Within GGA-PBEsol, YLaSeTe in R3m is found to have a calculated VBM–CBM gap of 0.00 eV.

CuO in Pnma was studied in HSE06+D3(BJ), where its calculated VBM–CBM gap equals 0.00 eV.

Within HSE06, chalcopyrite ZnGeSb2 is found to have a calculated VBM–CBM gap of 0.49 eV.

SnTiS2Se2 in P3m1 (at 4 GPa) was studied in HSE06, where its calculated VBM–CBM gap equals 0.55 eV.

Within HSE06, Tl2HSBr in P4mm (on the lattice of Tl2HSI) is found to have a calculated VBM–CBM gap of 2.28 eV.

Within r²SCAN, W2AlTa in Fm-3m is found to have a calculated VBM–CBM gap of 0.00 eV.

Zn2CaP2 in P-3m1 ((0001) in-plane biaxial strain of -1.5%) was studied in WC, where its calculated VBM–CBM gap equals 0.75 eV.

InPtRh2B in P4/mmm was studied in HSE06, where its calculated VBM–CBM gap equals 0.00 eV.

beta-ZrBaP2O8 was studied in HSE12, where its calculated VBM–CBM gap equals 6.31 eV.

Be2PbZnTe4 in P3m1 was studied in HISS+SOC, where its calculated VBM–CBM gap equals 0.59 eV.

Within GGA-PBEsol, B3 AlP (under uniaxial strain of +3.6% in the [111] direction) is found to have a calculated VBM–CBM gap of 1.32 eV. Experiment gives unstrained AlP (F-43m) a band gap of 2.45 eV (300 K, indirect absorption edge).

KRbAg2O4 in Amm2 (at 5 GPa) was studied in AM05, where its calculated VBM–CBM gap equals 0.68 eV.

Within HSE06, AlCuSTe in Cc is found to have a calculated VBM–CBM gap of 2.49 eV.

Hf2S3Se in Pm (-0.75% biaxial strain in the (100) plane) was studied in CAM-B3LYP, where its calculated VBM–CBM gap equals 4.05 eV.

Within HSE06, Al2Ga3BAs6 in P3m1 ((0001) in-plane biaxial strain of -0.8%) is found to have a calculated VBM–CBM gap of 0.74 eV.

Within GGA-PBEsol, In2Zn3O6 in R3m ((0001) plane strained biaxially by +3%, remaining dimensions unchanged) is found to have a calculated VBM–CBM gap of 0.53 eV. Measurements on unstrained In2Zn3O6 (lamellar, wurtzite-type ZnO slabs interspersed with InO3 lamella, R-3m) find a band gap of 2.6 eV.

Sc4HfTiIr6 in C2/m (+0.5% biaxial strain in the (100) plane) was studied in HSEsol, where its calculated VBM–CBM gap equals 0.00 eV.

Within HISS, Zn3Cd2Rh in P4/mmm is found to have a calculated VBM–CBM gap of 0.00 eV.

Ga2In2S3Se in Cm ((100) in-plane biaxial strain of +3%) was studied in HSE06+D3(BJ), where its calculated VBM–CBM gap equals 1.18 eV.

GaZnAuSr in R3m was studied in GGA-PBEsol, where its calculated VBM–CBM gap equals 0.00 eV.

WMn2Si in Fm-3m was studied in HSE06, where its calculated VBM–CBM gap equals 0.00 eV.

Ti2IrCu5 in C222 was studied in rSCAN, where its calculated VBM–CBM gap equals 0.00 eV.

FeTi2H2 in I4/mmm was studied in HISS, where its calculated VBM–CBM gap equals 0.00 eV.

IrAl2 in Pmmm was studied in rev-vdW-DF2, where its calculated VBM–CBM gap equals 0.00 eV.

Within HISS+SOC, InYO3 in Pnma (at a pressure of 1.5 GPa) is found to have a calculated VBM–CBM gap of 5.41 eV. Measurements on InYO3 (P63cm) at ambient pressure find a band gap of 3.8 eV (powder, diffuse reflectance edge).

Within HSE06, Zn2LiCsP2 in P-3m1 is found to have a calculated VBM–CBM gap of 1.76 eV.

CuAgCa2As2 in P-6m2 (using the Sr2AgCuAs2 cell parameters) was studied in GGA-PBEsol, where its calculated VBM–CBM gap equals 0.00 eV.

Within optB88-vdW, TaSe2 in R-3m (+3.38% shear deformation between [1-100] and [11-20]) is found to have a calculated VBM–CBM gap of 0.00 eV. As measured, unstrained TaSe2 (phase not stated) has a band gap of 0 eV (a metal, no gap).

Within HSE06, Hf3ScN2S2 in P3m1 is found to have a calculated VBM–CBM gap of 0.00 eV.

Na2Cs2SeTe in P4mm was studied in LDA, where its calculated VBM–CBM gap equals 2.00 eV.

Within LDA, Ga5AlP2As4 in R3 (+1.2% uniaxial strain along [1-100]) is found to have a calculated VBM–CBM gap of 0.74 eV.

MgO2 in Pa-3 (under uniaxial strain of -3% in the [001] direction) was studied in HSE06, where its calculated VBM–CBM gap equals 6.53 eV. Experiment gives MgO2 (Pa-3) an optical gap of 4.41 eV (nanostructure, UV-Vis absorption).